Calculated properties

Formula, Symmetry, Case, experiment, Method, Remark, Result
intermetallic CuInSn, "F-43m, #216", [100] axis strained uniaxially by -1%, -, r2SCAN meta-GGA, -, density of states N(E) averaged over approximately EF ± 0.2 eV 0.339 states/eV per atom; average Fermi velocity 11.84 10⁵ m/s
SnGeBi4Te8, Cm, +1.5% uniaxial strain along [010], -, MACE-MPA-0+D3(BJ) (machine-learned potential), -, cell volume per atom 32.7 Å³/atom
Pt5Cu, P4/mmm, -, -, HSEsol, -, theoretical band gap 0.00 eV
Na2CdSiS4, "I-42m, #121", -, -, r2SCAN meta-GGA, -, conduction-band effective mass 0.28 m₀
gold vanadium sulfide (AuVS2), "R-3m, #166", at a pressure of 15 GPa, AuVS2 (P63/mmc) at ambient pressure: volume = 16.49 Å³/atom (diffraction), GGA-PBEsol, -, cell volume per atom 14.5 Å³/atom
nickel rhodium telluride (NiRhTe), "F-43m, #216", -, -, HSE06 hybrid DFT, -, theoretical band gap 0.00 eV
tantalum manganese selenide (TaMnSe5), "P21/m, #11", [010] axis strained uniaxially by +0.75%, -, HSE06 hybrid DFT, not the ground state, theoretical band gap 0.00 eV
B5P2AsSb2, "C2, #5", -, -, MACE-MPA-0 (machine-learned potential), -, cell volume per atom 14.7 Å³/atom
RbLi2AsCl6, R-3, -, -, r2SCAN meta-GGA, -, ΔEf -1.59 eV/atom
barium strontium iron selenide (Ba3SrFe2Se9), "P3m1, #156", at a pressure of 6 GPa, -, GGA-PBEsol, not the ground state, net magnetic moment μ 0.07 μ_B/atom
intermetallic Co5Ag3, "Pmm2, #25", -, -, PET-OMat-S (machine-learned potential), without LO-TO splitting, ω_max(Γ) 248 cm⁻¹
strontium palladium antimonide (SrPdSb3), "I4mm, #107", -, -, PBEsol+DMFT, -, maximum dynamically screened moment of a d shell in the paramagnetic state 0.028 μB; largest instantaneous d-shell magnetic moment 0.660 μB; m*/m_band 1.007
orthorhombic SrCuO2, -, -, -, GGA-PBEsol, -, density of states N(E) averaged over approximately EF ± 0.2 eV 0.731 states/eV per atom; spin polarization near the Fermi level -0.85 %; maximum spin magnetic moment on a single atom 0.086 μB
magnesium cadmium copper oxide (MgCd2Cu2O5), "Cm, #8", -, -, HISS, not the ground state, maximum spin magnetic moment on a single atom 0.782 μB
Ta2Mo3, I4/mmm, -, -, GGA-PBEsol, -, theoretical band gap 0.00 eV
Ti2V2CN3, "Cmmm, #65", [001] axis strained uniaxially by +1.2%, -, GGA-PBEsol, -, cell volume per atom 9.1 Å³/atom